compound & space group & system & theory & remark & result & expt. \\
\hline
tetragonal Y₂SiTe & P4/mmm & - & HSEsol & without LO-TO splitting & ω_max(Γ) 242 1/cm & - \\
orthorhombic CuCrO₂ & Cmcm & at 1.5 GPa & PBEsol & - & magnetic moment 0.00 μB/atom & - \\
Sn3Si5GeC3 & Cm & -3% biaxial strain in the (001) plane & vdW-DF2 & - & calculated E_gap 0.00 eV & - \\
cubic Mg₃InN & Pm3̄m & - & LDA & - & DOS within ~0.2 eV of E_F 0.292 states/eV per atom; Voigt–Reuss–Hill shear modulus 52.08 GPa; Young's modulus E in the Hill approximation 128.1 GPa; elastic stiffness constant C11 129.6 GPa; elastic stiffness constant C12 53.91 GPa; elastic stiffness constant C44 64.48 GPa & - \\
zinc-blende CdTe & F4̄3m & +4.5% uniaxial strain along [110], other dimensions held & PBEsol+D3(BJ) & - & calculated E_gap 0.52 eV & unstrained CdTe (F-43m): band gap = 1.47 eV (300 K) \\
monoclinic SnGe₂Pb₂ & Cm & - & PET-MAD-S 1.6 (machine-learned potential) & - & bulk modulus 44 GPa & - \\
tetragonal Zr₄SeS₃ & I4mm & - & PET-OMAD-S (machine-learned potential) & - & E_form -1.54 eV per atom & - \\
Au5In & R32 & - & HSE06 & - & calculated E_gap 0.00 eV & - \\
rhombohedral NaCdTeI & R3m & - & PBEsol & doubtful: the cell is unstable against strain in DFT & elastic stiffness constant C11 10.92 GPa; elastic stiffness constant C12 51.34 GPa; elastic stiffness constant C13 14.25 GPa; elastic stiffness constant C33 34.66 GPa; elastic stiffness constant C44 -8.17 GPa & - \\
tetragonal Fe₂AlGe & P4/mmm & - & PBEsol+SOC & - & magnetic moment 0.04 μB/atom & - \\
LiCdPO4 & I-4 & - & optB88-vdW & - & effective mass of electrons 0.54 m0 & - \\
tetragonal MgLa₂ & I4/mmm & - & vdW-DF3-opt2 & - & average volume per atom 32.2 Å³/atom & - \\
hexagonal WTiRh₆ & P6̄m2 & - & MACE-MPA-0 (machine-learned potential) & - & wavenumber of the lowest-lying optical phonon at the Brillouin zone centre (negative if imaginary) 97.29 1/cm & - \\
Hf2MoAu & P4/mmm & - & RPA@r2SCAN & - & E_form -0.33 eV per atom & - \\
YCr2SiP & I4mm & - & LDA & not the ground state; doubtful: it includes the strain energy of another functional's geometry & E_form -0.61 eV per atom & - \\
tetragonal NiCuAs & P4/nmm & - & GAM & - & E_form -0.05 eV per atom & - \\
trigonal WTiS₃Te & P3m1 & - & r2SCAN+D3(BJ) & without LO-TO splitting & ω_max(Γ) 400 1/cm & - \\
AlBiSe2 & C2/c & on the lattice of AlBiS2 & MACE-MPA-0 (machine-learned potential) & - & maximum zone-centre vibrational frequency of the computational cell 387.3 1/cm & - \\
tetragonal YCu₄Zn₂ & I4/mmm & +2.25% biaxial strain in the (001) plane, other dimensions held & PBEsol & without LO-TO splitting & ω_max(Γ) 267 1/cm & - \\
tetragonal MnGaSi & I4/mmm & - & RPA@r2SCAN & - & E_form -0.20 eV per atom & - \\
orthorhombic ZrNb₂C₂ & Immm & - & PET-MAD-S 1.6 (machine-learned potential) & without LO-TO splitting & ω_max(Γ) 599 1/cm & - \\
orthorhombic Ag₇Cu & Fmmm & - & r2SCAN+D3(BJ)-ATM & - & average volume per atom 16.4 Å³/atom & - \\
cubic NbZrMo₄ & F4̄3m & - & MACE-MPA-0 (machine-learned potential) & - & bulk modulus 193 GPa & - \\
MgY2GeN4 & I-42m & - & r²SCAN & - & harmonic mean of the directional hole effective masses 1.665 m0 & - \\
orthorhombic InGa₃As₂Sb₂ & Amm2 & at 2 GPa & PBEsol & - & average volume per atom 26.1 Å³/atom & - \\
B2 VRu & Pm-3m & +3% biaxial strain in the (110) plane, other dimensions held & PET-OMat-S (machine-learned potential) & - & strain energy 34.83 meV atom⁻¹; mean biaxial stress (tension positive) 12.82 GPa & - \\
cubic Ir₂ZnGe & Fm3̄m & on the lattice of Ni2ZnGe & r²SCAN & - & calculated E_gap 0.00 eV & - \\
cubic RbTaF₆ & Fm3̄m & +2% uniaxial strain along [111] & HSE06 & - & calculated min. direct gap 8.807 eV & - \\
wurtzite InSb & - & - & r²SCAN & - & average volume per atom 35.2 Å³/atom & InSb (F-43m): volume = 33.85 Å³/atom (diffraction) \\
orthorhombic IF₃ & Cmc2₁ & at 1 GPa & DSH & - & calculated min. direct gap 4.572 eV & - \\
VTe2 & P-3m1 & +1.2% shear strain between [1-100] and [0001] & mBEEF & - & calculated E_gap 0.00 eV & - \\
rhombohedral BaPtZn₂ & R3̄m & - & PBEsol & - & E_form -0.49 eV per atom & - \\